[GGA-PBE] antifluorite potassium telluride, +5.4% shear strain between [001] and [110] (remark: without LO-TO splitting): highest phonon wavenumber at q = 0 (without LO–TO splitting) = 108 cm-1
[SevenNet-l3i5 (machine-learned potential)] MnRu2NiAl4 in Cmmm (remark: without LO-TO splitting): highest phonon wavenumber at q = 0 (without LO–TO splitting) = 369 cm-1
[DFT-LDA] Rb2TaNbO6 in P4/mmm, tetragonal (remark: without LO-TO splitting): highest phonon wavenumber at q = 0 (without LO–TO splitting) = 792 cm-1
[PET-OMAD-S (machine-learned potential)] magnesium germanium nitride in P3m1, trigonal, +3% biaxial strain in the (0001) plane, other dimensions held (remark: without LO-TO splitting): highest phonon wavenumber at q = 0 (without LO–TO splitting) = 773 cm-1
[GGA-PBEsol] TiNiSi2 in P4/mmm, tetragonal (remark: without LO-TO splitting): highest phonon wavenumber at q = 0 (without LO–TO splitting) = 411 cm-1
[GGA-PBE] AuAgPb2 in Fm-3m, cubic (remark: without LO-TO splitting): highest phonon wavenumber at q = 0 (without LO–TO splitting) = 68 cm-1
[PET-OMat-S (machine-learned potential)] hcp scandium, at 3 GPa (remark: without LO-TO splitting): highest phonon wavenumber at q = 0 (without LO–TO splitting) = 245 cm-1; vs experiment: Sc (P63/mmc) at ambient pressure: highest zone-centre phonon = 230.5 cm⁻¹ (inelastic neutron scattering)
[PBE+D3(BJ)] 1T-tantalum disulfide (remark: without LO-TO splitting): highest phonon wavenumber at q = 0 (without LO–TO splitting) = 376 cm-1; vs experiment: TaS2 (2H, P63/mmc): highest zone-centre phonon = 404 cm⁻¹ (single crystal, 300 K, Raman spectroscopy)
[GGA-PBEsol] YSc2N3 in Immm, orthorhombic (remark: without LO-TO splitting): highest phonon wavenumber at q = 0 (without LO–TO splitting) = 547 cm-1
[GGA-PBEsol] MoSSe, 2D sheet, +1.5% biaxial strain in its plane (remark: without LO-TO splitting): highest phonon wavenumber at q = 0 (without LO–TO splitting) = 421 cm-1
[DFT-LDA] Hg2SSe in Amm2, orthorhombic (remark: without LO-TO splitting): highest phonon wavenumber at q = 0 (without LO–TO splitting) = 212 cm-1
[GGA-PBEsol] LiMgAgSn in F-43m (remark: without LO-TO splitting): highest phonon wavenumber at q = 0 (without LO–TO splitting) = 305 cm-1
[PET-OMAD-S+D3(BJ) (machine-learned potential)] CdHg2SeTe2 in P3m1, trigonal, +1.8% shear strain between [1-100] and [11-20] (remark: without LO-TO splitting): highest phonon wavenumber at q = 0 (without LO–TO splitting) = 168 cm-1
[EAM (force field)] TiTa in Cmmm, orthorhombic (remark: without LO-TO splitting): highest phonon wavenumber at q = 0 (without LO–TO splitting) = 243 cm-1
[GGA-PBEsol] TaTiSi in F-43m, cubic (remark: without LO-TO splitting): highest phonon wavenumber at q = 0 (without LO–TO splitting) = 288 cm-1
[SevenNet-0 (machine-learned potential)] Nb2S5 in I4/mmm (remark: without LO-TO splitting): highest phonon wavenumber at q = 0 (without LO–TO splitting) = 489 cm-1
[RPBE] Ga3AlN4 in P-43m, cubic (remark: without LO-TO splitting): highest phonon wavenumber at q = 0 (without LO–TO splitting) = 671 cm-1
[PET-OMat-S (machine-learned potential)] In2Ga4Sb3As3 in P3m1, trigonal (remark: without LO-TO splitting): highest phonon wavenumber at q = 0 (without LO–TO splitting) = 236 cm-1
[PET-OMat-S (machine-learned potential)] InGaSe2, 2D sheet, +1.2% biaxial strain in its plane (remark: without LO-TO splitting): highest phonon wavenumber at q = 0 (without LO–TO splitting) = 248 cm-1
[Buckingham (force field)] rutile titanium dioxide in P4_2/mnm, tetragonal, +1% biaxial strain in the (001) plane, other dimensions held (remark: without LO-TO splitting): highest phonon wavenumber at q = 0 (without LO–TO splitting) = 834 cm-1; vs experiment: unstrained TiO2 (rutile, P42/mnm): highest zone-centre phonon = 826 cm⁻¹ (Raman-active B2g mode)
[SevenNet-l3i5 (machine-learned potential)] CsKSn2Br6 in P4/mmm, tetragonal (remark: without LO-TO splitting): highest phonon wavenumber at q = 0 (without LO–TO splitting) = 147 cm-1
[r2SCAN meta-GGA] Si3C5 in P-43m, cubic (remark: without LO-TO splitting): highest phonon wavenumber at q = 0 (without LO–TO splitting) = 916 cm-1
[r2SCAN meta-GGA] rocksalt barium sulfide in Fm-3m, cubic (remark: without LO-TO splitting): highest phonon wavenumber at q = 0 (without LO–TO splitting) = 147 cm-1; vs experiment: highest zone-centre phonon = 150 cm⁻¹ (infrared reflection TO mode)
[PBE+D3(BJ)] GeSSe in P3m1, trigonal (remark: without LO-TO splitting): highest phonon wavenumber at q = 0 (without LO–TO splitting) = 352 cm-1